Computed values

Q: What does PET-MAD-S 1.6 (machine-learned potential) give for LaMgAg2In2 [P-3m1, No. 164]?
A: The elastic stiffness c44 is 10.88 GPa, the Hill-averaged Poisson ratio is 0.369, the aggregate compressional wave velocity V_P is 3.525 km s⁻¹, the speed of sound (shear waves, polycrystal) is 1.607 km s⁻¹ and the Debye temperature from elastic wave velocities is 188.5 K.

Q: What does PET-OMAD-S (machine-learned potential) give for Cu2HgSiSe4 [I-42m]?
A: The elastic stiffness c44 is 32.76 GPa, the Hill-averaged Poisson ratio is 0.346, the aggregate compressional wave velocity V_P is 3.923 km s⁻¹, the speed of sound (shear waves, polycrystal) is 1.903 km s⁻¹ and the Debye temperature from elastic wave velocities is 227.2 K.

Q: What does DFT (PBEsol) give for BaPdS2O6 [C2/c]?
A: The static relative permittivity is 8.0.

Q: What does DFT (PBEsol) give for Rb3NbSe4 [I-43m, No. 217] (remark: doubtful: the cell is unstable against strain in DFT)?
A: The elastic stiffness c11 is 35.81 GPa, the elastic stiffness c12 is 3.87 GPa and the elastic stiffness c44 is -5.35 GPa.

Task: estimate the r2SCAN meta-GGA result for CaCdF4 [I4_1/amd, No. 141] (on the lattice of CaZnF4).
Answer: mean nearest-neighbour (NN) spacing 2.310 Å and mean bond length between the Cd site and its 4 nearest neighbours 2.309 Å

Q: What does GFN1-xTB (tight binding) give for Ag2HgCl2Br2 [C2, No. 5] (remark: doubtful: it relaxed to a cell whose proportions differ from the given one's by over 8%)?
A: The volume per atom is 32.3 Å^3/atom.

Q: What does WC give for MnCo2Zn4 [R-3m, No. 166]?
A: The DOS within ~0.2 eV of E_F is 0.573 states/eV per atom, the spin polarization ratio near the Fermi energy is -2.20 % and the maximum local spin moment is 3.096 Bohr magnetons.

Q: What does r2SCAN meta-GGA give for Sr2K2NiO2Se2 [I4/mmm, No. 139]?
A: The magnetic moment is 0.22 μ_B/atom.

Q: What does r2SCAN meta-GGA give for CsRbGeBrCl3 [Imm2, No. 44]?
A: The computed band gap is 1.45 eV.

Q: What does DFT-LDA give for Nd2Ir3Pt [R-3m, No. 166] (remark: doubtful: it includes the strain energy of another functional's geometry)?
A: The excess enthalpy over a mechanical mixture of Fd-3m NdPt2 and Fd-3m NdIr2 is 9.031 meV/atom.

Q: What does r2SCAN meta-GGA give for NaBaAlH6 [F-43m, No. 216]?
A: The CBM effective mass is 0.42 mₑ.

Task: estimate the DFT-LDA result for TiHfW2N4 [Pmm2, No. 25].
Answer: magnetic moment 0.00 μ_B/atom

Task: estimate the HSE06 hybrid DFT result for fcc Ir [Fm-3m] (+1.6% biaxial strain in the (111) plane, other dimensions held).
Answer: DOS within ~0.2 eV of E_F 0.751 states/eV per atom and average Fermi velocity 9.202 10⁵ m/s

Q: What does PET-OMAD-S (machine-learned potential) give for BeHg4Se5 [I-4, No. 82] (+2% biaxial strain in the (001) plane, other dimensions held)?
A: The ΔE vs. the undeformed cell is 6.991 meV/atom and the mean in-plane stress (negative in compression) is 2.076 GPa.

Task: estimate the HSE06 hybrid DFT result for Cu2InBTeSe3 [P1, No. 1].
Answer: computed band gap 1.58 eV

Task: estimate the mBEEF result for Hf4BN3 [Pm-3m, No. 221].
Answer: enthalpy of formation -1.60 eV/atom

Task: estimate the HSE06 hybrid DFT result for Ir2RhAl3 [Cmmm].
Answer: volume per atom 13.2 Å^3/atom

Q: What does SG4 give for SrZn [Cmcm]?
A: The volume per atom is 30.5 Å^3/atom.

Experimentally, TiFe2Sn (Fm-3m) has a = 6.065 Å (L2_1 full Heusler, 300 K, synchrotron powder XRD).
Task: estimate the r2SCAN meta-GGA result for Heusler TiFe2Sn.
Answer: lattice parameter a 5.990 Å, crystallographic density D_x 8.601 g/cm3, mean nearest-neighbour (NN) spacing 2.594 Å and average distance from Ti to its 8 nearest neighbors 2.594 Å

Task: estimate the r2SCAN meta-GGA result for Ta2Nb2CN [Imm2, No. 44].
Answer: volume per atom 13.8 Å^3/atom

Q: What does DFT-LDA give for Ag2HgGeS2Te2 [C2, No. 5]?
A: The volume per atom is 25.7 Å^3/atom.

Q: What does DFT (PBEsol) give for PtAg5 [P-62m, No. 189]?
A: The resistivity–mean free path product in the basal plane is 10.08 10⁻¹⁶ Ω m², the bulk resistivity × MFP, c direction is 10.93 10⁻¹⁶ Ω m², the Hill-averaged Poisson ratio is 0.367, the aggregate compressional wave velocity V_P is 3.945 km s⁻¹, the speed of sound (shear waves, polycrystal) is 1.808 km s⁻¹ and the Debye temperature from elastic wave velocities is 239.2 K.

Task: estimate the TASK result for OCl2 [I4_1/amd, No. 141].
Answer: computed band gap 1.70 eV

As measured, Ca3GeO (Pm-3m) has a volume of 21.14 Å³/atom (diffraction).
Task: estimate the HSE06 hybrid DFT result for Ca3GeO [Imma, No. 74].
Answer: volume per atom 21.0 Å^3/atom

Q: What does HSE06 hybrid DFT give for KAg2PSe4 [I-42m, No. 121]?
A: The CBM effective mass is 0.19 mₑ.

Task: estimate the HSE06 hybrid DFT result for Sc2GeS [R-3m, No. 166].
Answer: Debye temperature from elastic wave velocities 432.8 K

Task: estimate the HSE06+D3(BJ) result for TaW3Se7Te [P3m1, No. 156].
Answer: DOS within ~0.4 eV of E_F 0.182 states/eV per atom

Task: estimate the HISS result for Y2PdGa [P4/mmm, No. 123].
Answer: DOS within ~0.2 eV of E_F 0.433 states/eV per atom and average Fermi velocity 5.346 10⁵ m/s

Task: estimate the PET-OMat-S (machine-learned potential) result for Ba4Pt [P2/m].
Answer: volume per atom 54.9 Å^3/atom

Q: What does HSE06 hybrid DFT give for VRu2Zn [P4/mmm, No. 123]?
A: The Debye temperature from elastic wave velocities is 453.2 K.

Q: What does DFT (PBEsol) give for Cs2SeI4 [I4/mmm, No. 139]?
A: The static relative permittivity is 7.3.

Task: estimate the DD-RSH-CAM+SOC result for Bi2TeO6 [Ccce, No. 68].
Answer: computed band gap 3.29 eV